Computed values

1. K2Cu3Ge5O14 (space group P-1, No. 2): MS0 largest spin moment on one atom 0.706 μB
2. beta-strontium orthosilicate (space group P2_1/c, No. 14), Re on the Sr site (Re_Sr) (17-fold site), 1 of 16 replaced: r²SCAN (remark: doubtful: two programs disagree under PBEsol) largest spin moment on one atom 1.768 μB
3. Cs2MoOF5 (space group I4mm, No. 107): LDA largest spin moment on one atom 0.789 μB
4. Cs2NiPdC4N4Br2 (space group I4/mmm, No. 139): LAK largest spin moment on one atom 1.643 μB
5. BaSrCrO4 (space group P21/m), (100) surface, 11.1 Å film: PBEsol largest spin moment on one atom 1.480 μB
6. (111) Rb2ReCl6 surface (space group Fm-3m, No. 225), film thickness 17.2 Å: HSEsol (remark: not the ground state) largest spin moment on one atom 2.102 μB
7. V4Pd4AgAu3 (space group C2, No. 5): WC (remark: doubtful: the run may have ended in a false, metastable or unconverged electronic or spin state) largest spin moment on one atom 0.000 μB
8. In2CrMnO6 (space group P1, No. 1): PBEsol largest spin moment on one atom 3.414 μB
9. Mg2Cr2O7, (110) film, about 15 Å thick (on the ordered crystal's own axes): HISS largest spin moment on one atom 1.587 μB
10. Ba2CuTeO6 (space group C2/m, No. 12): N12 largest spin moment on one atom 0.535 μB
11. Ge2Si (space group P31m, No. 157), neutral missing Ge atom (v_Ge) (next to 4 Ge), periodic cell with 36 atoms: HSE06 largest spin moment on one atom 0.000 μB
12. NaNiO2 (space group P21/c), (010) surface, 4.5 Å film: r²SCAN+rVV10 largest spin moment on one atom 1.161 μB
13. hexagonal CsVCl3 (space group P63/mmc), (11-20) surface, 7.2 Å film: r²SCAN+rVV10 (remark: not the ground state) largest spin moment on one atom 2.596 μB
14. (101) BaSr2Fe2O6 surface (space group I4/mmm, No. 139), film thickness 3.8 Å: PBEsol (remark: not the ground state) largest spin moment on one atom 3.553 μB
15. (100) tetragonal SFMO surface (space group I4/m, No. 87), film thickness 5.5 Å: r²SCAN largest spin moment on one atom 3.292 μB
16. MoIr, (110) film, about 10 Å thick ({100} on the underlying cubic axes), with Co for the outermost Ir: PBEsol (remark: doubtful) largest spin moment on one atom 0.786 μB
17. Li4MoO5 (space group P-1, No. 2), H on the O site (H_O) (site 2 of 5), 1 of 20 replaced: DD-PBE0 (remark: doubtful: differences from other cells or methods may come from unequal k-meshes, smearings or other settings) largest spin moment on one atom 0.552 μB
18. Cs3FeBr5 (space group I4/mcm, No. 140): SOGGA largest spin moment on one atom 3.369 μB
19. HoOH (space group F-43m, No. 216): PBEsol largest spin moment on one atom 3.839 μB
20. tavorite LiFeSO4F (space group P-1): r²SCAN largest spin moment on one atom 3.541 μB
21. CeCrS3 (space group Pnma, No. 62): PBEsol largest spin moment on one atom 2.573 μB
22. UCoAs2 (space group P4/nmm): PBEsol largest spin moment on one atom 1.054 μB
23. CrSCl (chromium sulfide chloride) (space group P3m1, No. 156), atomically thin sheet, 2-layer stack: HISS largest spin moment on one atom 3.048 μB
24. Cu3Nb2O8 (space group P-1): TM (remark: not the ground state) largest spin moment on one atom 0.598 μB; vs expt.: ordered moment = 0.69 μB (triclinic, polar helicoidal magnetic phase, powder, for Cu, 1.6 K)
25. Hf4Cr2CN5 (space group P-3m1, No. 164): HSE06 largest spin moment on one atom 2.617 μB
26. Ta3MnGa2C2 (space group P3m1, No. 156): PBEsol largest spin moment on one atom 1.084 μB
27. Ba2CuP2O8, (001) film, about 13 Å thick, with S for the outermost O: r²SCAN largest spin moment on one atom 0.620 μB
28. InNiF6 (space group R-3), (10-10) surface, 5.8 Å film: LDA largest spin moment on one atom 1.925 μB
29. U3Sb4 (space group I-43d, No. 220): r²SCAN largest spin moment on one atom 2.399 μB; vs expt.: ordered moment = 2.36 μB (Th3P4 type, for U, U5-6 sites, net moment along [001])
30. (100) Cd4FeOSe4 surface (space group I-4, No. 82), film thickness 4.5 Å: r²SCAN+rVV10 largest spin moment on one atom 3.675 μB
31. CsTiTe2 (space group C2/c), (001) surface, 5.9 Å film: PBEsol largest spin moment on one atom 0.849 μB
32. Sr2GeO4 (space group P21/c), Bi substituting for Sr (8-fold site), 1 in 8: r²SCAN (remark: doubtful: differences from other cells or methods may come from unequal k-meshes, smearings or other settings) largest spin moment on one atom 0.236 μB